Simulation summary

| crystal | symmetry | system | theory | remark | result | measured |
|---|---|---|---|---|---|---|
| PtCoNi2Ge2Si2 | Pm | -0.5% biaxial strain in the (010) plane | PBE | - | density of states within about 0.2 eV of the Fermi energy 0.315 states/eV per atom; energy difference ΔE with respect to the unstrained lattice 0.173 meV per atom; average in-plane stress (σxx + σyy)/2 (tensile > 0) -0.676 GPa | - |
| Pb3Ti2SnO9 | Cm | - | r2SCAN+rVV10 | doubtful: it includes the strain energy of another functional's geometry | formation enthalpy -2.3 eV atom⁻¹ | - |
| InAlAsSb | Pmm2 | same cell size and shape as InGaAsSb | MACE-MPA-0 (machine-learned potential) | - | incompressibility 49 GPa | - |
| Al4P3As | R3m | uniaxial [11-20] strain of +1% | PBEsol | - | cell volume per atom 21 Å³/atom | - |
| Lu8Te | P-62m | uniaxial [11-20] strain of -3% | PET-OMat-S (machine-learned potential) | - | cell volume per atom 29 Å³/atom | unstrained Lu8Te (P-62m): volume = 28.74 Å³/atom (diffraction) |
| Li2PdIn | F-43m | at 5 GPa | PET-OMat-S (machine-learned potential) | - | cell volume per atom 15 Å³/atom | - |
| SiSn | P3m1 | - | PET-OMAD-S (machine-learned potential) | - | cell volume per atom 27 Å³/atom | - |
| AgTlSe2 | I-42d | - | PET-OMat-S (machine-learned potential) | - | shear modulus (VRH average) 12.49 GPa; isotropic Young's modulus in the Voigt–Reuss–Hill (VRH) scheme 33.97 GPa; structural energy difference relative to the P3m1 form -36.72 meV per atom; polycrystalline Poisson's ratio ν (Hill average) 0.360; polycrystalline longitudinal sound velocity 2.974 km/s; speed of sound (shear waves, polycrystal) 1.392 km/s | - |
| BaMgTe2O7 | Ama2 | +3% uniaxial strain along [100] | r2SCAN | - | a-axis length 5.740 Å; b-axis lattice constant 15.02 Å; lattice parameter c 7.276 Å; calculated density 5.598 g/cc; average nearest-neighbor distance 1.997 Å; shortest O–X distance (X in the first shell) 1.859 Å | BaMgTe2O7 (Ama2): a = 5.558, b = 15.215, c = 7.307 Å (296 K, diffraction, on the paper's own axes) |
| Hf3TiO8 | I-42m | - | PBEsol | - | cell volume per atom 11 Å³/atom | - |
| SnPtSe4 | - | sheet | PBE | - | ionization potential 5.5 eV | - |
| Co2NiAl6 | P-3m1 | - | PET-OMat-S (machine-learned potential) | - | frequency of the lowest Γ-point optical mode (negative values denote imaginary frequencies) 96.83 cm^-1 | - |
| GeSi5 | P3m1 | at 3 GPa | PBE | - | frequency of the lowest Γ-point optical mode (negative values denote imaginary frequencies) 61.44 cm^-1 | - |
| Pb6S3SeTe2 | P2/m | +3% isotropic strain within the (001) plane | HSE06@PBE | - | theoretical band gap 0.5 eV | - |
| MgSiO3 | Imm2 | initially of Imm2 symmetry | PBEsol | - | a-axis length 2.803 Å; b-axis lattice constant 10.56 Å; lattice parameter c 5.845 Å; calculated density 3.852 g/cc; average nearest-neighbor distance 1.815 Å; d_min(Mg–any atom) 1.992 Å | MgSiO3 (enstatite, Pbca): density = 3.21 g/cm³ (specific gravity) |
| Ga2PAs | C2/m | - | PBEsol | - | a-axis length 13.19 Å; b-axis lattice constant 3.914 Å; lattice parameter c 6.786 Å; calculated density 4.721 g/cc; average nearest-neighbor distance 2.354 Å; β (conventional cell) 99.85 deg | - |
| Co2Ni3Cu3 | P4mm | -1% biaxial strain in the (110) plane | SevenNet-0 (machine-learned potential) | - | cell volume per atom 11 Å³/atom | - |
| Pb2HfSnO6 | I4mm | at 2 GPa | PBEsol | - | a-axis length 5.775 Å; lattice parameter c 8.231 Å; calculated density 9.771 g/cc; average nearest-neighbor distance 2.130 Å; shortest O–X distance (X in the first shell) 1.995 Å; longest O–X distance (X = first-shell neighbor) 2.135 Å | - |
| MoCo2 | Fd-3m | - | PBEsol | - | frequency of the lowest Γ-point optical mode (negative values denote imaginary frequencies) 38.73 cm^-1 | - |
| FeNiAl5 | Amm2 | - | PBE | - | a-axis length 7.675 Å; b-axis lattice constant 7.681 Å; lattice parameter c 13.33 Å | - |
| HfTi3Si4 | Pm | +1% isotropic strain within the (001) plane | r2SCAN | - | theoretical band gap 0.0 eV | - |
| TaSi2C2Sn | P3m1 | - | PET-OMat-S (machine-learned potential) | - | elastic tensor component C44 3.14 GPa | - |
| Sn2GeSi | Pmm2 | +2% biaxial strain in the (001) plane | PBEsol | - | theoretical band gap 0.0 eV | - |
| BiSb3Te6 | R3m | - | PET-MAD-S 1.6+D3(BJ) (machine-learned potential) | - | cell volume per atom 33 Å³/atom | - |